Simulation summary

| crystal | space group | system | theory | remark | result | experiment |
|---|---|---|---|---|---|---|
| Al3Ga3N5P | No. 156 | +0.5% uniaxial strain along [1-100] | DFT-PBE | - | average lateral strain -0.116 % | - |
| MnSe3Th | No. 63 | - | DFT (r2SCAN) | not the ground state | net magnetization 1.00 μB/atom | - |
| α-cobalt metal | - | - | TPSS | - | net magnetization 1.66 μB/atom | saturation moment per atom = 1.72 μB (from saturation magnetisation) |
| Hf2ZrTiO8 | Cmmm | - | r2SCAN+rVV10 | - | calculated Eg 3.00 eV | - |
| KLaO6Ti2 | No. 225 | - | MS2 | doubtful: it includes the strain energy of another functional's geometry | energy difference ΔE with respect to the Amm2 phase 53.97 meV atom⁻¹ | - |
| cubic CsGeI3 | Pm-3m | - | DFT-PBEsol | - | Poisson's ratio (Voigt–Reuss–Hill average) 0.250; polycrystalline longitudinal elastic wave velocity vl 2.816 km/s; transverse acoustic velocity vT in polycrystalline form 1.625 km/s; Debye characteristic temperature from elastic data 157.5 K | - |
| VS2 | Pnnm | - | DFT-PBE | - | net magnetization 0.05 μB/atom | - |
| AlGa2P2Sb | No. 119 | - | PET-MAD-S 1.6 (machine-learned potential) | - | incompressibility 68 GPa | - |
| CoGeNiSi | No. 26 | - | DFT-PBEsol | - | mean atomic volume 12.2 Å³ per atom | - |
| orthorhombic calcium dichloride | No. 58 | - | DFT (r2SCAN) | - | calculated Eg 5.93 eV | band gap = 10.5 eV (single crystal, XPS and quantum yield) |
| CoRhAl2 | P4/mmm | - | PET-OMat-S (machine-learned potential) | - | mean atomic volume 12.6 Å³ per atom | - |
| AsOsPPb | No. 156 | - | DFT (r2SCAN) | - | formation enthalpy 0.16 eV per atom | - |
| ordered MgTe0.25Se0.75 | No. 160 | -2% biaxial strain in the (0001) plane | DFT (LDA) | - | electron band mass 0.17 m_e | - |
| ClFOPb2 | No. 67 | +0.8% biaxial strain in the (001) plane | MACE-MPA-0 (machine-learned potential) | - | mean atomic volume 22.6 Å³ per atom | unstrained ClFOPb2 (Cmme): volume = 20.61 Å³/atom (diffraction) |
| K6O7Si2 | No. 14 | - | PET-OMAD-S (machine-learned potential) | - | mean atomic volume 16.9 Å³ per atom | volume = 17.05 Å³/atom (diffraction) |
| α-plumbic oxide | - | +1% biaxial strain in the (100) plane | DFT (LDA) | doubtful: it relaxed to a cell whose proportions differ from the given one's by over 8% | energy difference ΔE with respect to the unstrained lattice 0.973 meV atom⁻¹; mean biaxial stress (tension positive) 1.031 GPa | - |
| CHfNNb | No. 123 | on the lattice of TiNbCN | DFT-PBEsol | - | DOS near EF (about ±0.2 eV) 0.301 states/eV per atom; average Fermi velocity 9.014 10⁵ m/s; Voigt–Reuss–Hill shear modulus 253.1 GPa; E_VRH 637.4 GPa; C11 743.8 GPa; C12 422.6 GPa | - |
| Zr5Te2Se2 | C2/m | +1% biaxial strain in the (100) plane | MACE-MPA-0 (machine-learned potential) | - | mean atomic volume 24.2 Å³ per atom | - |
| BiKO6Ti2 | No. 225 | at 8 GPa | DFT (r2SCAN) | - | electron band mass 0.30 m_e | - |
| normal spinel dizinc stannate | - | - | MACE-MPA-0 (machine-learned potential) | - | incompressibility 153 GPa | bulk modulus = 150 GPa (inverse cubic spinel, 300 K, high-pressure synchrotron powder XRD) |
| Al2N5Sc2Y | No. 107 | - | vdW-DF-C09 | - | mean atomic volume 11.1 Å³ per atom | - |
| BiGe2SbTe5 | No. 160 | - | DFT (LDA) | - | mean atomic volume 29.8 Å³ per atom | - |
| cubic NaTaO3 | Pm-3m | at 4 GPa | DFT (LDA) | - | mean atomic volume 11.9 Å³ per atom | NaTaO3 (Pm-3m) at ambient pressure: volume = 12.15 Å³/atom (diffraction) |
| rutile zinc(II) fluoride | No. 136 | - | hybrid DFT (HSE06) | - | calculated direct gap Eg,dir 6.067 eV | band gap = 7.0 eV |
| MgLu2S4 | I-42d | - | DFT-PBEsol | - | energy difference ΔE with respect to the I41/amd phase 58.06 meV atom⁻¹ | - |
| Al2NiZn | No. 11 | -1% biaxial strain in the (010) plane | DFT-PBE | - | unit cell dimension a 6.184 Å; length of lattice vector b 2.960 Å; c lattice constant 6.240 Å; crystal density 5.189 g/cc; mean distance to the closest neighbouring atom 2.457 Å; distance from nickel to the closest atom in its first coordination shell 2.401 Å | - |
| C2N4Ti3V3 | No. 12 | +2.4% biaxial strain in the (001) plane | GFN1-xTB (tight binding) | - | mean atomic volume 8.9 Å³ per atom | - |
| ordered MoSe0.5Te1.5 | No. 156 | +0.5% biaxial strain in the (0001) plane | rev-vdW-DF2 | - | unit cell dimension a 3.496 Å; c lattice constant 13.86 Å; crystal density 7.399 g/cc; mean distance to the closest neighbouring atom 2.672 Å; distance from tellurium to the closest atom in its first coordination shell 2.721 Å; longest Te bond length in the first coordination shell 2.733 Å | - |
| AgAsCuS3 | No. 9 | - | MACE-MPA-0 (machine-learned potential) | - | lowest ω_opt(Γ) (< 0 if imaginary) 42.49 1/cm | - |
| Al2CaO6Sn | No. 155 | at 15 GPa | DFT-PBEsol | - | calculated direct gap Eg,dir 1.399 eV | - |
| hafnium germanate | No. 88 | +0.75% uniaxial strain along [110] | DFT (r2SCAN) | - | calculated direct gap Eg,dir 5.088 eV | - |
| wurtzite magnesium monoxide | - | - | GW (G0W0 from PBE) | - | calculated Eg 5.67 eV | MgO (Fm-3m): band gap = 7.8 eV |